Na3Li3Fe2F12 fluoride garnet: calculated and measured properties

### Density
| source | value | notes |
|---|---|---|
| DFT-r2SCAN | 3.07 g/cm³ | calculated |
| r2SCAN+U | 3.06 g/cm³ | calculated |
| expt. | 2.995 g/cm³ | garnet, powder, experimental density, not X-ray |

### Volume
| source | value | notes |
|---|---|---|
| DFT-r2SCAN | 11.63 Å³/atom | calculated |
| r2SCAN+U | 11.66 Å³/atom | calculated |
| expt. | 11.88 Å³/atom | diffraction |
| expt. | 11.90 Å³/atom | diffraction |